Simulation summary

Compound, Space group, Case, Method, Remark, Result, measured
cubic CaF2, -, +3% [001] uniaxial strain, PBEsol, -, strain energy 4.715 meV/atom; uniaxial tensile stress (negative in compression) 4.208 GPa, -
alpha-Sn, -, -, PBE, -, density of states within about 0.2 eV of the Fermi energy 0.080 states/eV per atom, -
Cd2SSe, "Cm, no. 8", "Cm site ordering, fraction of unlike pairs = 44%", BLYP, doubtful: it includes the strain energy of another functional's geometry, formation energy per atom -0.7 eV per atom, -
ZnNiSi2O6, "C2/c, no. 15", -, PBE+U, -, largest local magnetic moment (spin contribution) 1.810 μB, -
In2AlP2As, I-4m2, -, GFN1-xTB (tight binding), without LO-TO splitting, highest-frequency Γ mode without LO–TO splitting 364 1/cm, -
Zn3MgS4, "P3m1, no. 156", "ε_biax = +1.5% in the (0001) plane, all other strains zero", HSE06, -, calculated bandgap 3.5 eV, "Zn0.75Mg0.25S (alloy, P63mc): band gap 3.95 eV (film, 300 K, optical transmission)"
InGaPAs, P3m1, -, PET-OMAD-S (machine-learned potential), without LO-TO splitting, highest-frequency Γ mode without LO–TO splitting 331 1/cm, -
Mo3TiS6Se2, -, "two-dimensional (2D) nanosheet, isotropic in-plane strain of +3%", HSE06, "doubtful: the step to a band edge, which was taken from another method's bands, may not hold here", calculated lowest direct bandgap 0.577 eV, -
IrAs, "P63/mmc, no. 194", -, PBEsol, -, atomic volume 16 Å³/atom, -
GaInN2, "Pmn21, no. 31", -1% [010] uniaxial strain, GFN1-xTB (tight binding), -, atomic volume 15 Å³/atom, -
GeBi2Sb2S7, "P-3m1, no. 164", -, rev-vdW-DF2, -, crystallographic density Dx 5.462 g/cm³; average distance from each atom to its closest neighbor 2.737 Å; lattice parameter along the a axis 3.948 Å; cell parameter along the c axis 21.59 Å; average distance from the S site to its first coordination shell 2.806 Å, -
La2AlLuO6, Pm, -, PBE, doubtful, hole effective mass mh* harmonically averaged over directions 2.598 m₀, -
GeSi3C3Sn, "P3m1, no. 156", -, PET-OMat-S (machine-learned potential), -, elastic constant C44 76.21 GPa, -
WMo3S8, "Imm2, no. 44", -, r2SCAN+D3(BJ), doubtful, effective mass of electrons 0.62 m₀, -
Al2Ag2CoTi, "Amm2, no. 38", -, PET-OMat-S (machine-learned potential), doubtful: it relaxed to a cell whose proportions differ from the given one's by over 8%, bulk modulus K 113 GPa, -
Cs2TlMnF6, Fm-3m, -, PBEsol, -, density of states within about 0.2 eV of the Fermi energy 0.342 states/eV per atom; spin polarization near the Fermi level 100 %; largest local magnetic moment (spin contribution) 3.639 μB, -
InTe, -, two-dimensional (2D) nanosheet, PBE, without LO-TO splitting, highest-frequency Γ mode without LO–TO splitting 196 1/cm, -
NbGaPb2O6, "P4/mmm, no. 123", "ε_biax = +1% in the (100) plane, all other strains zero", PBEsol, -, calculated bandgap 1.2 eV, -
ZnAl2GeO6, P-6m2, -, rev-vdW-DF2, -, density of states within about 0.2 eV of the Fermi energy 0.081 states/eV per atom, -
ZrHf5N6, "P-3m1, no. 164", -, PET-OMat-S (machine-learned potential), -, formation energy per atom -1.8 eV per atom, -
fluorite-type CoSi2, Fm-3m, -, PET-OMat-S (machine-learned potential), -, lowest ω_opt(Γ) (< 0 if imaginary) 318.5 1/cm, -
VTiHf2O8, "Cm, no. 8", -2.25% [001] uniaxial strain, PBE+U, doubtful, effective mass of electrons 4.31 m₀, -
VHgPb3P4, "P-43m, no. 215", -, PBEsol, doubtful, density of states within about 0.2 eV of the Fermi energy 0.466 states/eV per atom, -
Ag2AuCo, "Pmm2, no. 25", ferromagnetic (010) sheets with alternating magnetization, LDA, -, density of states within about 0.4 eV of the Fermi energy 0.962 states/eV per atom; largest local magnetic moment (spin contribution) 1.647 μB, -